Computed values

At the LDA level, NaKCl$_{2}$ in P$\bar{3}$m1 ((0001) plane strained biaxially by +0.75%) shows a m$_{e}$* of 0.40 mₑ.

According to HSE06@PBE, HfZrO$_{4}$ in P$\bar{4}$m2 (pressurized to 12 GPa) has a calculated direct gap E$_{g}$,dir of 6.421 eV.

According to PBE0@PBE, hexagonal La$_{2}$O$_{3}$ (+2.25% shear deformation between [1$\bar{1}$00] and [11$\bar{2}$0]) has a calculated direct gap E$_{g}$,dir of 6.580 eV. Measurements on La2O3 (C-form, Ia-3) find an optical gap of 5.6 eV (film, onset of strong absorption, UV absorption edge).

According to PBE, MnSiCO in Cm ((001) plane strained biaxially by +0.75%) has a m$_{e}$* of 1.64 mₑ.

According to PBEsol, GaNbC2 in P63mc (on the lattice of GaVC2) (remark: without LO-TO splitting) has a highest phonon wavenumber at q = 0 (without LO–TO splitting) of 814 cm-1.

According to PBE, ZrSiO$_{4}$ in Imm2 (using the GeSiO$_{4}$ cell parameters) (remark: doubtful) has a harmonic mean of the directional hole effective masses of 1.931 mₑ.

According to TASK, HgMg$_{2}$SeTe$_{2}$ in I$\bar{4}$m2 has a m$_{e}$* of 0.20 mₑ.

At the revTPSS level, CdMgGe$_{2}$P$_{4}$ in I$\bar{4}$ ((001) plane strained biaxially by -1.2%) (remark: doubtful: the result may have an error that comes from the set-up or the analysis) shows a harmonic mean of the directional hole effective masses of 0.314 mₑ.

At the PBEsol level, Ni$_{2}$PtCo$_{2}$ in R3m ((11$\bar{2}$0) plane strained biaxially by +1.2%) shows a D(E) averaged from about 0.2 eV below to about 0.2 eV above E$_{F}$ of 1.241 states/eV per atom, a spin polarization around the Fermi energy of -72.39 %, a largest local spin magnetic moment μ$_{spin}$ of 1.791 μB, a strain energy of 4.868 meV atom⁻¹ and a half-trace of the in-plane stress tensor (compression negative) of 5.418 GPa.

At the rev-vdW-DF2 level, TiPtTe4 in P2/m shows an enthalpy of formation of -0.45 eV per atom.

At the PBEsol level, PtNiGe2 in P21/c (-3.6% uniaxial strain along [001]) shows a calculated bandgap of 0.00 eV.

At the LDA level, NiTi$_{3}$Si$_{4}$ in Pm (uniaxial strain ε = +1.5% along [010]) shows a D(E) averaged from about 0.2 eV below to about 0.2 eV above E$_{F}$ of 0.485 states/eV per atom, a strain energy of 0.560 meV atom⁻¹ and a tension-positive uniaxial stress of 0.851 GPa.

At the r2SCAN level, Al$_{5}$Mo in P6$_{3}$22 shows a V/N of 15.1 Å³ per atom. As measured, Al5Mo (P6322) has a volume of 15.43 Å³/atom (diffraction).

At the optB88-vdW level, Mo$_{3}$WS$_{8}$ in P$\bar{6}$m2 ((0001) plane strained biaxially by -2.4%) (remark: doubtful: it includes the strain energy of another functional's geometry) shows a strain energy of 8.655 meV atom⁻¹.

At the MACE-MPA-0 (machine-learned potential) level, MgK$_{2}$GeO$_{4}$ in F$\bar{4}$3m shows an enthalpy of formation of -2.03 eV per atom.

According to PBE, CuAl$_{2}$ in P$\bar{3}$m1 (uniaxial strain ε = +1% along [1$\bar{1}$00]) has a D(E) averaged from about 0.2 eV below to about 0.2 eV above E$_{F}$ of 0.242 states/eV per atom and a mean Fermi velocity ⟨v$_{F}$⟩ of 10.02 10⁵ m/s.

According to rSCAN, ScIn$_{2}$BN$_{4}$ in Cm (using the Ga$_{2}$ScBN$_{4}$ cell parameters) has a calculated bandgap of 1.35 eV.

At the LAK level, AlSb in P4/mmm (remark: doubtful) shows a D(E) averaged from about 0.2 eV below to about 0.2 eV above E$_{F}$ of 0.410 states/eV per atom.

At the r2SCAN level, zinc blende GaAs in F$\bar{4}$3m shows a Poisson's ratio (Voigt–Reuss–Hill average) of 0.238, a Vickers hardness H$_{V}$ from an empirical formula of 6.963 GPa, a longitudinal sound speed in the polycrystalline material of 5.037 km s⁻¹, a speed of sound (shear waves, polycrystal) of 2.954 km s⁻¹ and a Debye characteristic temperature from elastic data of 344.2 K. As measured, it has a Poisson's ratio of 0.24, a Knoop hardness of 750 kgf/mm², or 7.35 GPa (cubic, 298 K), a longitudinal speed of sound of 5.15 km/s (acoustic velocity for backward Brillouin scattering), a transverse speed of sound of 3.35 km/s (single crystal, 300 K, piezoelectrically active shear mode) and a Debye temperature of 360 K (300 K).

At the r2SCAN level, CaIn2 in P63/mmc shows a D(E) averaged from about 0.2 eV below to about 0.2 eV above E$_{F}$ of 0.127 states/eV per atom.

At the r2SCAN level, MgSc2GeO6 in P21/c shows an enthalpy of formation of -3.07 eV per atom.

At the MACE-MPA-0 (machine-learned potential) level, HfNb3O8 in Immm shows a G$_{H}$ of 75.27 GPa and a VRH-averaged elastic modulus E of 203.1 GPa.

According to PBE, Zn$_{2}$SSe in R3m has a calculated bandgap of 1.35 eV.

According to HSE06, Bi$_{3}$Te$_{2}$S in P$\bar{3}$m1 ((0001) plane strained biaxially by -2.4%) (remark: doubtful: the gap is so narrow that the bands may be crossed or inverted) has a calculated bandgap of 0.12 eV.

According to PBE, Ta$_{2}$O$_{5}$ in C2/m ((100) plane strained biaxially by -1%) has a harmonic mean of the directional hole effective masses of 1.283 mₑ, a strain energy of 1.802 meV atom⁻¹ and a half-trace of the in-plane stress tensor (compression negative) of -1.367 GPa.

According to PET-OMAD-S (machine-learned potential), TaVN2 in P-6 (+1% biaxial strain in the (0001) plane) has a V/N of 10.5 Å³ per atom.

At the LDA level, SbMnO3 in I4mm shows a net magnetic moment μ of 0.00 μ_B/atom.

According to AM05, fcc In has a calculated bandgap of 0.00 eV. As measured, In (I4/mmm) has a band gap of 0 eV (a metal, no gap).

According to PBE, Fe2CoPdNi4 in C2/m (+0.75% uniaxial strain along [010]) has a V/N of 11.8 Å³ per atom.

At the PET-OMat-S (machine-learned potential) level, In5As2Sb3 in R3m (remark: without LO-TO splitting) shows a highest phonon wavenumber at q = 0 (without LO–TO splitting) of 199 cm-1.

According to PBE+D3(BJ), MoW$_{3}$S$_{8}$ in Imm2 ((010) plane strained biaxially by -3%) has a harmonic mean of the directional hole effective masses of 0.809 mₑ, a strain energy of 30.75 meV atom⁻¹ and a half-trace of the in-plane stress tensor (compression negative) of -9.957 GPa.

According to PBE, berlinite (AlPO$_{4}$) has a m$_{e}$* of 0.53 mₑ.